Calculated properties

Measurements on Pb (Fm-3m) find a plasma energy of 7.36 eV (Drude fit by eye to infrared optical constants) and a plasma energy of 7.36 eV (from a Drude fit to permittivity). DFT-PBEsol predicts that hcp Pb has an electronic density of states near the Fermi level (within about 0.2 eV) of 0.578 states/eV per atom, a direction-averaged Drude plasma frequency of 8.505 eV, a Drude plasma frequency for light polarized in the basal plane of 8.363 eV, a Drude plasma frequency for light polarized along c of 8.782 eV, a ρ × λ (directional average) of 8.790 10⁻¹⁶ Ω m² and a product of resistivity and electron mean free path in the ab plane of 9.124 10⁻¹⁶ Ω m².
PET-OMat-S (machine-learned potential) predicts that rhombohedral InGa2Al2N5 [R3m, no. 160] has a formation energy per atom of -0.71 eV per atom.
DFT-PBEsol gives TeSe5 [C2] (+1.5% biaxial strain in the (010) plane, other dimensions held) a calculated E_gap of 0.20 eV.
PET-OMat-S (machine-learned potential) gives monoclinic Cd4SeTe3 [Cm, no. 8] (Cm-ordered, unlike-pair fraction 46%) a V/N of 34.7 Å3/atom.